DFT results

[DFT (r2SCAN)] chalcopyrite AgSe2Tl, -1.5% biaxial strain in the (100) plane: mean atomic volume = 29.0 Å3/atom; vs experimental value: unstrained AgSe2Tl (P-31m): volume = 28.01 Å³/atom (diffraction)
[hybrid DFT (HSE06)] AsLa2P4Sc3 (Imm2): mean atomic volume = 22.7 Å3/atom
[GFN1-xTB (tight binding)] ordered Ge0.375Si0.625 (R3m): mean atomic volume = 22.8 Å3/atom
[DFT (LDA)] AgHg2InSSe3 (Cm): mean atomic volume = 26.5 Å3/atom
[DFT (r2SCAN)] HfTaMo2 (P4/mmm): mean atomic volume = 17.4 Å3/atom
[DFT (r2SCAN)] 6H-ZnS (P63mc): mean atomic volume = 19.6 Å3/atom; vs experimental value: ZnS (16-layer polytype, P63mc): volume = 19.78 Å³/atom (diffraction)
[TM] HfMo4Sc (F-43m), at 5 GPa: mean atomic volume = 17.4 Å3/atom
[DFT (LDA)] Ca2MgPd2 (Immm), +0.8% biaxial strain in the (001) plane: mean atomic volume = 21.3 Å3/atom